[HSE06@PBE] PbGeO2 (Cm), at 1 GPa: calculated Eg (direct) = 2.313 eV
[PBE] ordered Si0.5Ge0.5 (Pmma), -1% biaxial strain in the (001) plane: a-axis length = 3.917 Å, b lattice parameter = 3.923 Å, c lattice constant = 5.637 Å, theoretical density = 3.862 g/cc, avg. NN distance rNN = 2.394 Å, d_min(Si–first shell) = 2.375 Å
[PET-MAD-S 1.6+D3(BJ) (machine-learned potential)] SSb2SeTe (R3m), -2.25% biaxial strain in the (0001) plane: strain energy = 6.914 meV atom⁻¹, mean biaxial stress (tension positive) = -1.789 GPa
[PBEsol] Ba2InO6Sb (P4/mmm): elastic tensor component C44 = 68.23 GPa, Poisson's ratio νH in the Hill approximation = 0.254, isotropic aggregate VP = 5.871 km/s, shear sound speed (polycrystalline) = 3.372 km/s, θD from elastic constants = 458.9 K
[HSE06] Sn3GeO8 (P2/m): calculated Eg (direct) = 3.467 eV
[AM05] B2 AlRu, -1.5% biaxial strain in the (111) plane: volume = 12.9 Å3/atom; vs measured: unstrained AlRu (Pm-3m): volume 13.39 Å³/atom (diffraction)
[r²SCAN] La3Ni4Si4 (Immm), +1% biaxial strain in the (001) plane: calculated bandgap = 0.00 eV; vs measured: unstrained La3Ni4Si4 (Immm): band gap 0 eV (a metal, no gap)
[PBEsol] GaBiAl2O6 (Pm): volume = 11.3 Å3/atom
[PBE] C3Hf2NZr2 (R-3m), +1.2% biaxial strain in the (0001) plane: volume = 12.8 Å3/atom
[LDA] Ba2Br2O (Ibam) (remark: without LO-TO splitting): highest optical phonon frequency at Γ = 419 cm⁻¹
[PBE+D3(BJ)] SSeSn (C2/m), -1% uniaxial strain along [010]: distance from selenium to the furthest atom in its first coordination sphere = 2.709 Å, ⟨ε⊥⟩ = 0.300 %
[PBE] NiS (Fm-3m): theoretical density = 5.689 g/cc, avg. NN distance rNN = 2.366 Å, a-axis length = 4.732 Å, shortest Ni nearest-neighbor distance = 2.366 Å; vs measured: NiS (millerite, R3m): density 5.41 g/cm³